DFT results

Formula & Space group & Case & Functional & Result & experiment \\
\hline
monoclinic WMoS4 & Pm & biaxial ε_∥ = +0.5%, (001) plane & r²SCAN & calculated VBM–CBM gap 0.93 eV & unstrained WMoS4 (alloy, P63/mmc): band gap = 1.4 eV (photoluminescence at ambient conditions) \\
HfNbN2 & P-6m2 & +1% biaxial strain in the (0001) plane & PET-OMat-S (machine-learned potential) & energy difference ΔE with respect to the unstrained lattice 3.941 meV per atom; average in-plane stress (tensile positive) 5.508 GPa & - \\
monoclinic Ag2In2Bi & Cm & - & PBEsol & ΔH_f 0.07 eV/atom & - \\
orthorhombic PdAg2 & Immm & - & PBE & unit cell dimension a 2.904 Å; b-axis length 4.033 Å; unit cell dimension c 8.640 Å; crystallographic density D_x 10.57 g/cm3; mean nearest-neighbour distance 2.856 Å; distance from silver to the closest atom in its first coordination shell 2.852 Å & - \\
tetragonal Hf3ZrO8 & P-42m & - & LDA & volume per atom 10.6 Å³ per atom & - \\
A-site-ordered perovskite SrCu3Ru4O12 & - & - & PBE & net magnetic moment μ 0.18 μB/atom & - \\
rhombohedral Pb2ZrHfO6 & R3m & uniaxial [0001] strain of +1.6%, laterally clamped & WC & calculated VBM–CBM gap 3.02 eV & - \\
orthorhombic CoAg2Cu & Pmm2 & biaxial ε_∥ = -1.5%, (001) plane & PBEsol & calculated VBM–CBM gap 0.00 eV & - \\